At the LDA level, HfPtSe4 (space group P-3m1, no. 164) shows a mean atomic volume of 21.7 Å^3/atom.
At the rev-vdW-DF2 level, CrSe4Tl2Zn3 (space group P-4m2, no. 115) shows a mean atomic volume of 23.6 Å^3/atom.
At the PBEsol level, Ga2PBr (space group P4/mmm) shows a ΔH_f of 0.06 eV/atom.
At the LDA level, tetradymite-type Sb2SeTe2 (biaxially strained by +2% in the (0001) plane) shows a mean atomic volume of 29.2 Å^3/atom. Experiment gives unstrained Sb2SeTe2 (R-3m) a volume of 30.32 Å³/atom (302 K, diffraction).
According to EAM (force field), TiAl2 (space group Cmmm) (+0.75% biaxial strain in the (001) plane) has an elastic strain energy of 0.398 meV/atom and a direction-averaged in-plane stress σ_ip (positive for tension) of 0.490 GPa.
At the PBE level, a nanosheet of GaS (isotropic in-plane strain of +3%) shows an elastic strain energy of 14.08 meV/atom and a mean normal membrane stress (tension positive) of 2.631 N/m.
According to WC, MgO2Zn (space group R-3m, no. 166) has a bulk modulus B of 167 GPa.
At the PBE level, O6TiZn2Zr (space group C2/m, no. 12) (biaxially strained by -1% in the (001) plane) shows a cell length a of 12.57 Å, a b-axis lattice constant of 3.135 Å, a unit-cell parameter c of 6.749 Å, a calculated density of 4.798 g/cm3, an average nearest-neighbor distance of 1.956 Å and a shortest center-to-vertex distance in the O coordination polyhedron of 1.900 Å.